DFT results

Within r2SCAN meta-GGA, Dy5SiS5 in Cm, #8 is found to have an E_f of -2.08 eV per atom. Within r2SCAN, against HSE06's band edges, Ag substituting for Mg (AgMg) in magnesium orthogermanate in Pnma, #62 is found to have a donor transition level below the conduction band minimum of 3.63 eV, an acceptor level above the VBM of 3.13 eV and a distance of the deepest charge transition level from the closer band edge of 2.34 eV. Within r2SCAN meta-GGA, Ca2Au6Sb in P-3m1, #164 is found to have a ρ of 11.71 g/cc, an energy relative to competing phases of 43 meV atom⁻¹, a cohesive energy per atom of 3.59 eV per atom and a DOS at E_F of 0.32 per eV per atom. ZrVO4 in P2/c, #13 was studied in r2SCANh, where its net spin moment equals 0.00 Bohr magnetons per atom. Within HSE06 hybrid DFT, BaYAuSe3 in Cmcm, #63 is found to have a calculated direct band gap of 2.19 eV, a calculated E_g^SOC of 1.89 eV, a ρ of 6.80 g/cc and an energy relative to competing phases of 25 meV atom⁻¹. Within r2SCAN+rVV10, the (11-20) surface of BaTaSe3 in P63/mmc is found to have a surface energy γ of 0.43 J m⁻². Within RPBE, the (012) face of FeCo3B4 in Pm, #6 (slab: large) is found to have a DFT-RPBE OH adsorption energy of -0.33 eV. NaInTe2 in I4/mcm was studied in HSE06 hybrid DFT, where its net spin moment equals 0.00 Bohr magnetons per atom. Hf4SnC3 in P63/mmc, #194 was studied in r2SCAN+rVV10, where its net spin moment equals 0.00 Bohr magnetons per atom. Within r2SCAN meta-GGA, Ga2GeO5 in Pnnm is found to have a net spin moment of 0.00 Bohr magnetons per atom. NdCo9Si4 in I4/mcm was studied in r2SCAN meta-GGA, where its E_f equals -0.39 eV per atom. WSe7F48 in R-3, #148 was studied in HSE06+D3, where its cell volume per atom equals 14.7 Å3/atom. huntite-type YGa3(BO3)4 in R32 was studied in HSE06 hybrid DFT, where its calculated direct band gap equals 7.05 eV and its calculated E_g^SOC equals 6.77 eV. The (112) face of LiScSb in P4/nmm, #129 was studied in r2SCAN+rVV10, where its surface energy γ equals 0.96 J m⁻². Within r2SCAN+rVV10, LiLa2Ge3 in Fmmm is found to have a ρ of 6.09 g/cc, an energy relative to competing phases of 2 meV atom⁻¹, a cohesive energy per atom of 4.56 eV per atom and a DOS at E_F of 0.29 per eV per atom. Ba2GeAs2 in P21/c was studied in r2SCAN+rVV10, where its net spin moment equals 0.00 Bohr magnetons per atom. Within r2SCAN meta-GGA, Tb2Pd2In in P4/mbm, #127 is found to have a ρ of 9.76 g/cc, an energy relative to competing phases of -17 meV atom⁻¹ and a DOS at E_F of 0.50 per eV per atom. The (010) face of Y2NiRh4B4 in Fmmm, #69 (spin-unpolarized) was studied in r2SCAN meta-GGA, where its workfunction equals 3.26 eV. In experiments on Cu3NbS4 (P-43m), the volume is 20.80 Å³/atom (294 K, diffraction). Within r2SCANh, sulvanite copper niobium sulfide is found to have a cell volume per atom of 20.8 Å3/atom. Within r2SCAN meta-GGA, LaMn6Sn2Ge4 in P6/mmm, #191 (remark: the magnetic order is undecided) is found to have a largest atomic magnetic moment of 3.70 μB, a μ_0M of 0.00 T, a modulus of the electron spin polarization P(E_F) of 0.00 % and a lowest energy among non-FM spin configurations, referenced to FM of -1 meV per magnetic atom. The Zn interstitial (Zn_i) in cubic strontium titanium trioxide in Pm-3m, #221 was studied in a hydrogen-like model (on r2SCAN's band mass) (remark: a hydrogen-like estimate), where its donor transition level below the conduction band minimum equals 0.00 eV and its distance of the deepest charge transition level from the closer band edge equals 0.00 eV. Within r2SCAN meta-GGA, the (001) surface of Bi2Al4O9 in Pbam is found to have a H adsorption energy at an anion site of 0.05 eV. Zr42Ru14O14Se in P1, #1 (spin-unpolarized) was studied in r2SCAN meta-GGA, where its cell volume per atom equals 17.0 Å3/atom. NaPt4Ge4 in I422, #97 was studied in r2SCAN meta-GGA, where its cell volume per atom equals 19.4 Å3/atom.